Computed values

Crystal  Symmetry  Case  lab value  Method  Remark  Result
Al2GaN3  Cmc21, orthorhombic  -  -  PBEsol  -  ΔE_f -1.22 eV per atom
Ti4CP2N  P-3m1, trigonal  -  -  r2SCAN  -  density 4.689 g/cm^3; mean nearest-neighbour distance 2.240 Å; cell parameter a 3.174 Å; lattice parameter c 11.34 Å; average distance from the P site to its 12 nearest neighbors 2.836 Å
Cs2MgPbTe4  I-42m  -  -  PBEsol  -  mean atomic volume 38.2 Å³/atom
xenotime-type LuPO4  -  P = 16 GPa  LuPO4 (I41/amd) at ambient pressure: band gap 8.27 eV (approximate)  DD-RSH-CAM+SOC  -  computed band-gap energy 10.86 eV
Ta2BaO6  C2/m, monoclinic  -  -  vdW-DF2  -  conduction-band effective mass 1.22 m₀
AlGa4P3NSb  Cm, monoclinic  -  -  HSE06  -  mean atomic volume 19.6 Å³/atom
C2SbO3  C2/m, monoclinic  -  -  r²SCAN+D4  -  hole conductivity effective mass (directional harmonic mean) 0.734 m₀
SrBaS2O8  R-3, rhombohedral  -  -  r²SCAN+D3(BJ)  -  mean atomic volume 14.3 Å³/atom
Mn2ZrO6  P-31m, trigonal  P = 10 GPa  -  r²SCAN+rVV10  not the ground state  magnetic moment 0.67 μ_B/atom
In3NiSr  Fmm2, orthorhombic  -  -  MACE-MPA-0 (machine-learned potential)  -  mean atomic volume 25.3 Å³/atom
BiPdEr  F-43m, cubic  -  -  HSE06  -  magnetic moment 1.00 μ_B/atom
Au6PdCd  I4/mmm, tetragonal  P = 4 GPa  -  rVV10  -  mean atomic volume 18.0 Å³/atom
Zn3MgS3Se  R3m, rhombohedral  using the CdZn3S3Se cell parameters  -  DD-RSH-CAM  -  computed band-gap energy 3.75 eV
Cu4TiAgPt4  Pmmm, orthorhombic  under biaxial strain of -3% in the (100) plane  -  CHGNet 0.3.0 (machine-learned potential)  -  min. optical phonon freq. at Γ (imag. as negative) -37.28 cm-1
SnCuP2  I-42d, tetragonal  -  -  r2SCAN  -  density 4.815 g/cm^3; mean nearest-neighbour distance 2.331 Å; cell parameter a 5.505 Å; lattice parameter c 11.11 Å; average distance from the Sn site to its 4 nearest neighbors 2.535 Å
InCuSiS4  I-4, tetragonal  -  -  MACE-MPA-0 (machine-learned potential)  -  elastic modulus C44 30.96 GPa; polycrystalline Poisson's ratio ν (Hill average) 0.290; longitudinal sound velocity v_l (polycrystalline) 4.397 km s⁻¹; S-wave velocity of the polycrystalline material 2.390 km s⁻¹; Debye temperature Θ_D from the average sound velocity 282.1 K
HfTi2Ga  P4/mmm  -  -  LDA  doubtful  average band velocity magnitude at E_F 2.455 10⁵ m/s
Pt10RhIr  C2/m, monoclinic  -  -  HSE06  -  mean atomic volume 14.9 Å³/atom
LiNa3Cs2AsP  Pm, monoclinic  -  -  PBEsol  without LO-TO splitting  top zone-centre optical mode 294 cm-1
Zn2AuAgZr2  P-6m2, hexagonal  P = 5 GPa  -  PET-MAD-S 1.6 (machine-learned potential)  -  min. optical phonon freq. at Γ (imag. as negative) 79.03 cm-1
rock-salt ZrN  Fm-3m  -1.2% uniaxial strain along [001]  unstrained ZrN (Fm-3m): volume 11.99 Å³/atom (diffraction)  LDA  -  mean atomic volume 11.5 Å³/atom
alpha-B  R-3m, rhombohedral  under biaxial strain of -2.4% in the (0001) plane  B (amorphous): smallest direct gap 1.38 eV (film, from spectral dependence of imaginary permittivity, optical constants)  HSE06  -  computed minimum direct band gap 1.987 eV
CuCsC2  P42/mmc, tetragonal  +1.5% axial strain in the [110] direction  -  PBEsol  -  strain energy 0.081 meV per atom; uniaxial stress (tension positive) 0.061 GPa
CuO  P42/mmc, tetragonal  -2.4% axial strain in the [100] direction  -  TM  -  density of states N(E) averaged over approximately E_F ± 0.2 eV 0.568 states/eV per atom; average band velocity magnitude at E_F 2.926 10⁵ m/s; strain energy 3.629 meV per atom; uniaxial stress (tension positive) -3.667 GPa